Computed values

1. silicon(IV) selenide (space group Ibam): LDA volume 26.3 Å³ per atom [expt.: volume 28.25 Å³/atom (diffraction)]
2. K$_{2}$BiSbO$_{6}$ (space group R3), -1.5% (10$\bar{1}$0) biaxial strain: MACE-MPA-0 (machine-learned potential) volume 16.5 Å³ per atom